La3Ag3In (space group P-1), Pb substituting for Ag (next to 1 Ag, 1 In and 7 La), 1 in 12 by r²SCAN+SOC (remark: doubtful: it includes the strain energy of another functional's geometry) -> substitutional energy -1.09 eV
SrO4Cl2 (space group Ccce) by r²SCAN+D3(BJ) -> average volume per atom 15.5 Å³/atom; vs experiment: volume = 16.28 Å³/atom (293 K, diffraction)